Computed values

* Ge₂Bi₂Te, 2D slab: DFT-r2SCAN calculated band gap E_g 0.0 eV
* monoclinic Al₄P₂AsSb [No. 8]: DFT-PBE calculated band gap E_g 0.8 eV
* EuZn2Ge2 [P4/nmm], +3% shear strain between [110] and [001]: DFT-PBE calculated band gap E_g 0.0 eV
* hexagonal NbMnSi [No. 189]: LAK calculated band gap E_g 0.0 eV
* CaHF [F-43m]: HSE06@PBE calculated band gap E_g 6.2 eV
* rhombohedral TlFeO₃ [No. 167]: revTPSS calculated band gap E_g 0.0 eV
* rhombohedral Hf₂Si₃C₅ [No. 160], (0001) plane strained biaxially by +3%: DFT-PBE calculated band gap E_g 1.1 eV
* cubic KBiTi₂O₆ [No. 225], under 6 GPa pressure: revPBE calculated band gap E_g 1.5 eV [observed: K0.5Bi0.5TiO3 (alloy, P4mm) at ambient pressure: optical gap 3.01 eV (ceramic, direct, UV-visible)]
* BaCaTi2O6 [P4/mmm], at 3 GPa: optB88-vdW calculated band gap E_g 1.8 eV
* InP: GW (G0W0 from PBE) calculated band gap E_g 1.0 eV [observed: band gap 1.35 eV (sphalerite, at Γ)]
* cubic Be₄CuAl [No. 216], (110) plane strained biaxially by -4.5%: revPBE calculated band gap E_g 0.0 eV
* tetragonal WO₃ [No. 129]: DFT-HSE06 calculated band gap E_g 1.7 eV [observed: WO3 (P21/c): band gap 2.6 eV (n-type)]
* cubic Mg₃CdTe₄ [No. 215], shear strain of +3.38% between the [001] and [110] directions: HSE06@PBE calculated band gap E_g 2.4 eV [observed: Mg3CdTe4 (alloy, F-43m): band gap 2.8 eV (film)]
* Sc₂Ge₂Se₅, 2D slab, +2% in-plane biaxial strain: LDA (VWN) calculated band gap E_g 0.7 eV
* orthorhombic Cu₃Se₂ [No. 35], (001) plane strained biaxially by -1.2%: DFT-PBEsol calculated band gap E_g 0.0 eV
* orthorhombic K₄PbI₆ [No. 55], in the unit cell of Tl₄PbI₆: DFT-PBE calculated band gap E_g 3.0 eV
* CrO3 [Ama2], +3% uniaxial strain along [100], other dimensions held: DFT (LDA) calculated band gap E_g 1.8 eV [observed: unstrained CrO3 (Ama2): optical gap 2.0 eV]
* Pd4Al3Pb [R3]: SCAN calculated band gap E_g 0.0 eV
* monoclinic NiAl₇ [No. 12], (001) plane strained biaxially by -2.25%: DFT-r2SCAN calculated band gap E_g 0.0 eV
* trigonal HfTiVN₃ [No. 156], (112̄0) plane strained biaxially by +1.6%: DFT-r2SCAN (remark: doubtful) calculated band gap E_g 0.0 eV
* rhombohedral ScInO₃ [No. 161]: DFT-PBEsol calculated band gap E_g 2.8 eV
* orthorhombic InGaP₂ [No. 31], shear strain of +1.5% between the [001] and [100] directions: DFT-PBEsol calculated band gap E_g 0.9 eV [observed: InGaP2 (phase not stated): band gap 1.83 eV (p-type)]
* MgI₂, 2D slab: DFT-r2SCAN calculated band gap E_g 4.3 eV
* hexagonal Ti₅Ge₃ [No. 193], (0001) plane strained biaxially by +2%: DFT-PBEsol calculated band gap E_g 0.0 eV [observed: unstrained Ti5Ge3 (P63/mcm): band gap 0 eV (metallic, no gap)]
* rutile GeO₂ [No. 136], (100) plane strained biaxially by +2%: DFT-HSE06 calculated band gap E_g 3.3 eV [observed: unstrained GeO2 (rutile, P42/mnm): band gap 4.68 eV]
* cubic K₂TlBiCl₆ [No. 225]: HSE06@PBE calculated band gap E_g 2.4 eV
* rhombohedral BiFeO₃: DFT (LDA) calculated band gap E_g 1.0 eV
* cubic CdZn₃Se₄ [No. 215]: r2SCAN0 calculated band gap E_g 3.2 eV [observed: CdZn3Se4 (alloy, F-43m): band gap 2.46 eV (film, 15 K, photoluminescence)]
* luzonite-type In₃GaAs₄ [No. 215]: HSEsol calculated band gap E_g 0.7 eV [observed: In0.75Ga0.25As (alloy, F-43m): band gap 0.57 eV (12 K, band-to-band photoluminescence peak)]
* GaSe, sheet: HSE06@PBE calculated band gap E_g 3.0 eV
* rhombohedral YBiTeSe [No. 160]: DFT-PBE calculated band gap E_g 0.0 eV
* orthorhombic WMo [No. 65]: vdW-DF-cx calculated band gap E_g 0.0 eV